With r²SCAN, we obtain for KPt₄As in Cmcm a mass per unit volume of 12.35 g/cm^3, a cohesive energy of 4.65 eV atom⁻¹ and a D(E_F) of 0.64 per eV per atom. With PBEsol, we obtain for YFeNi₄ in Cmmm a mass per unit volume of 7.91 g/cm^3 and a D(E_F) of 0.64 per eV per atom. With r2SCAN+rVV10, we obtain for Na₂GeCl₆ in Fm3̄m a magnetic moment per atom of 0.0 μB/atom. Calculations on Na₉Sm₆NbO₁₆ in P2 with HSE06 yield a mass per unit volume of 5.35 g/cm^3 and a ΔE vs. competing phases of 40 meV per atom. With PBE, we obtain for CrBSe3 in P63/m a magnetic moment per atom of 0.0 μB/atom. Calculations on LiCuPaO₄ in Imma with r²SCAN yield a cell volume per atom of 13 Å³ per atom. Calculations on β-BaZn₂As₂ in I4/mmm with r2SCANh yield a cell volume per atom of 23 Å³ per atom. In the lab, BaZn2As2 (Pnma) shows a volume of 23.19 Å³/atom (diffraction). Calculations on Zn₄InP in F4̄3m with HSE06 yield a magnetic moment per atom of 0.0 μB/atom. With the Hubbard-I limit (on PBEsol, with multiplets scaled as the lanthanides' are), we obtain for U₄BeSi₃ in Pmm2 a f-ion oxidation state (Hubbard-I) of 3 and a VB → f electron transfer energy in the Hubbard-I limit of 3.4 eV. With HSE06, we obtain for K₂CuAuBr₆ in P2₁/c a calculated smallest direct band-gap energy E_g,dir of 0.72 eV. Calculations on MnCrO₃ in Ibca with r²SCAN yield a formation energy from the elements of -2.2 eV atom⁻¹. With r2SCAN+rVV10, we obtain for Ag2HgO2 in C2/m a cell volume per atom of 17 Å³ per atom. In the lab, Ag2HgO2 (P43212) shows a volume of 16.05 Å³/atom (diffraction). Calculations on (CO₂)(BrCl) in P2₁ with r2SCAN+rVV10 yield a calculated smallest direct band-gap energy E_g,dir of 2.74 eV. With r²SCAN, we obtain for RuPtAl₂ in Fm3̄m a magnetic moment per atom of 0.0 μB/atom. Calculations on Tl2CaO4 in Fd-3m with r2SCAN+rVV10 yield a mass per unit volume of 7.85 g/cm^3, a ΔE vs. competing phases of 40 meV per atom and a cohesive energy of 4.14 eV atom⁻¹. With RPBE, we obtain for ZnB₂O₄ in I4̄ (compare: mixture) a RPBE equilibrium volume of 8.77 Å³ per atom and an energy of formation E_f at the RPBE level of -1.944 eV atom⁻¹. With r2SCAN+rVV10, we obtain for NiAs-type MgPo in P63/mmc a magnetic moment per atom of 0.0 μB/atom. Calculations on AgCuGa2Te2Se2 in C2 with HSE06 yield a calculated bandgap of 1.2 eV. With r²SCAN, we obtain for RbPbSb in Imm2 a high-frequency relative permittivity of 17.45. Calculations on KBe₄F₉ in P6̄c2 with r2SCAN0 yield a calculated smallest direct band-gap energy E_g,dir of 11.16 eV, a mass per unit volume of 2.64 g/cm^3 and a ΔE vs. competing phases of 47 meV per atom. With r²SCAN, we obtain for Ti₃Rh₃Ga₂Si in P6̄2m a formation energy from the elements of -0.8 eV atom⁻¹. Calculations on Cr₂S₂BrCl in P3m1 with r2SCAN+rVV10 yield a mass per unit volume of 3.85 g/cm^3, a ΔE vs. competing phases of 32 meV per atom and a cohesive energy of 3.89 eV atom⁻¹. With r2SCAN+U, we obtain for Sc2O3 in Fddd (no spin) a cell volume per atom of 13 Å³ per atom. In experiments on Sc2O3 (Ia-3), the volume is 11.96 Å³/atom (diffraction). Calculations on zinc-blende AlSb with r²SCAN yield a mass per unit volume of 4.19 g/cm^3, a ΔE vs. competing phases of -270 meV per atom and a cohesive energy of 3.34 eV atom⁻¹. As measured, AlSb (F-43m) has a density of 4.218 g/cm³ (sphalerite) and a cohesive energy of 3.6 eV per atom (enthalpy of atomisation). With r²SCAN, we obtain for the (213̄1) surface plane of LaMgGa in P6̄2m an E_surf of 1.1 J/m^2. Calculations on Ba₃BeS₄ in I4̄3m with HSE06 yield a calculated smallest direct band-gap energy E_g,dir of 3.22 eV. Calculations on Ba₂Co₂O₅ in P4/mmm with r2SCAN+U yield a cell volume per atom of 14 Å³ per atom. With r²SCAN, we obtain for Na₂PbP₄O₁₂ in Cmme a formation energy from the elements of -2.3 eV atom⁻¹. Calculations on delta′-LiAl₃ in Pm3̄m with r²SCAN yield a shear modulus G of 50 GPa and a Young's modulus of 121 GPa. With r²SCAN, we obtain for Ni₃HgN in Pm3̄m a cell volume per atom of 11 Å³ per atom. Calculations on CuZnO₂ in P4̄m2 (double counting: following, kelvin: 600) with PBEsol+DMFT at 600 K yield a share of the density of states projected onto magnetic ions at the poorer gap edge in dynamical mean-field theory (0 if there is no gap or a wide band sets it) of 42 %. Calculations on CsBF₄ in I4₁/amd with r2SCAN+rVV10 yield a cell volume per atom of 19 Å³ per atom. As measured, CsBF4 (Pnma) has a volume of 18.14 Å³/atom (diffraction).